Simulation summary

Compound	Space group	Method	Remark	Highest zone-center phonon frequency [cm⁻¹]	observed
Sr<sub>3</sub>Sc<sub>3</sub>In<sub>2</sub>C<sub>2</sub>	#115	PET-OMat-S (machine-learned potential)	without LO-TO splitting	482	-
ordered Ag<sub>3</sub>OCl<sub>0.5</sub>Br<sub>0.5</sub>	#123	SevenNet-0 (machine-learned potential)	without LO-TO splitting	362	-
Li<sub>2</sub>SrTa<sub>2</sub>Se<sub>7</sub>	#139	MACE-MPA-0 (machine-learned potential)	without LO-TO splitting	319	-
B4 magnesium monoxide	-	GGA-PBEsol	without LO-TO splitting	526	MgO (rocksalt, Fm-3m): highest zone-centre phonon = 401 cm⁻¹ (powder, IR absorption)
NaAu<sub>2</sub>	#227	GGA-PBEsol	without LO-TO splitting	208	-
ordered Zn<sub>0.75</sub>Cd<sub>0.25</sub>F<sub>2</sub>	#221	PET-MAD-S 1.6 (machine-learned potential)	without LO-TO splitting	476	-
Sr<sub>2</sub>LaTaP<sub>4</sub>	#12	MACE-MPA-0 (machine-learned potential)	without LO-TO splitting	282	-
Y2ScInN4	C2/m	GGA-PBEsol	without LO-TO splitting	569	-
HfNiGe2	Pmn21	SevenNet-0 (machine-learned potential)	without LO-TO splitting	276	-
ordered InSe<sub>0.5</sub>S<sub>0.5</sub>	#187	LDA	without LO-TO splitting	282	-
Ti<sub>2</sub>RhGa	#47	PET-OMat-S (machine-learned potential)	without LO-TO splitting	256	-
TaOS	#65	SevenNet-0 (machine-learned potential)	without LO-TO splitting	559	-